Computed values

When AuCu3-type ScIn3 is calculated with DFT-r2SCAN, the mean atomic volume is 22.7 Å3/atom. As measured, it has a volume of 22.18 Å³/atom (diffraction). When α-dirhodium trioxide (biaxial ε_∥ = +0.5%, (10-10) plane) is calculated with DFT-PBEsol (remark: doubtful), the CBM effective mass is 2.78 m0. When Mn2CoNi (space group Pmmm) (+2.25% biaxial strain in the (100) plane, other dimensions held) is calculated with DFT-PBEsol, the magnetic moment is 0.28 Bohr magnetons per atom. When CsTlF3 (cesium thallium fluoride) (space group Fm-3m) is calculated with DFT-PBEsol, the mean atomic volume is 21.2 Å3/atom. When ordered Si0.6Ge0.4 (space group R-3m) is calculated with rVV10, the density is 4.259 g/cm³, the average nearest-neighbor distance ⟨d_NN⟩ is 2.796 Å, the unit-cell parameter a is 2.922 Å, the lattice constant c is 36.31 Å and the ⟨d⟩ from the Si site to its 12 NNs is 2.909 Å. When hexagonal-diamond Ge (space group P63/mmc) (+4.5% shear strain between [1-100] and [0001]) is calculated with DFT-r2SCAN, the wavenumber of the lowest-lying optical phonon at the Brillouin zone centre (negative if imaginary) is 51.49 cm-1. When cubic diamond (carbon) (-1% axial strain in the [001] direction) is calculated with non-SCC DFTB (tight binding), the wavenumber of the lowest-lying optical phonon at the Brillouin zone centre (negative if imaginary) is 1379 cm-1. We ran rev-vdW-DF2 on MoRu3 (space group P-6m2) (+3% uniaxial strain along [11-20], other dimensions held) and found that its DOS within ~0.2 eV of E_F is 0.985 states/eV per atom and its Fermi velocity averaged over the Fermi surface is 4.597 10⁵ m/s.